First-principles data

PbHgSe2 in R-3m, #166 / PET-OMAD-S (machine-learned potential) / volume per atom: 25.4 Å3/atom
TiSnSe4 in Imm2, #44 / rev-vdW-DF2 / volume per atom: 24.6 Å3/atom
LiY2Cu2 in P4/mbm, #127, pressure: 8 GPa / r2SCAN / volume per atom: 19.0 Å3/atom
C32H34N2O2Se2 in P-1, #2 / r2SCAN+rVV10 / volume per atom: 8.9 Å3/atom
Hf3ZrO8 in Amm2, #38, +3% (001) biaxial strain / PET-MAD-S 1.6 (machine-learned potential) / volume per atom: 11.7 Å3/atom
Y2BiO2 in I4/mmm, at 7.5 GPa / PBEsol / volume per atom: 18.1 Å3/atom
NiRhAl2 in Imm2, #44 / PBEsol / volume per atom: 13.1 Å3/atom
Co3Ga in Cmcm, no spin / HSE06 / volume per atom: 10.9 Å3/atom
Mg3N2 in P-3m1, #164, -3% (11-20) biaxial strain / BLYP / volume per atom: 11.5 Å3/atom
C10H10O4Te2 in P-1, #2, pressure: 1.5 GPa / r2SCAN+D3(BJ) / volume per atom: 10.3 Å3/atom
face-centered cubic W / EAM (force field) / volume per atom: 17.5 Å3/atom [experimental value: W (Im-3m): volume 15.85 Å³/atom (diffraction)]
Cs2InBiBr6 in Fm-3m, #225 / HSE06 / volume per atom: 42.2 Å3/atom
MoRh6Ga in P4/mmm, #123, +2.4% uniaxial deformation along [100] / PBEsol / volume per atom: 13.8 Å3/atom
HfRh5 in Cmmm, #65 / HSE06 / volume per atom: 14.5 Å3/atom
PdCo2PtSn2 in P3m1, #156 / r2SCAN / volume per atom: 15.8 Å3/atom
SnSiC2 in Pmm2 / r2SCAN / volume per atom: 15.8 Å3/atom
Mg3PdAu5Zn3 in Imm2, +0.5% uniaxial strain along [100] / r2SCAN / volume per atom: 16.2 Å3/atom
Ba4SrCaN2Bi2 in Cmmm / PBEsol / volume per atom: 30.4 Å3/atom
HfFePd6 in P4/mmm, #123 / PBEsol (remark: not the ground state) / volume per atom: 14.8 Å3/atom
Ge5SiC4 in Cm / PBEsol / volume per atom: 14.0 Å3/atom
In4B3P7 in Imm2, #44, pressure: 6 GPa / r2SCAN / volume per atom: 17.7 Å3/atom
MgHg4Zn3Se8 in P3m1, #156 / PBEsol / volume per atom: 26.1 Å3/atom
LaPd4Al3 in C2/m, #12, -2% (0001) biaxial strain / PBEsol (remark: doubtful: it relaxed to a cell whose proportions differ from the given one's by over 8%) / volume per atom: 17.0 Å3/atom
CsTl2OCl in P4/mbm / PBEsol / volume per atom: 28.8 Å3/atom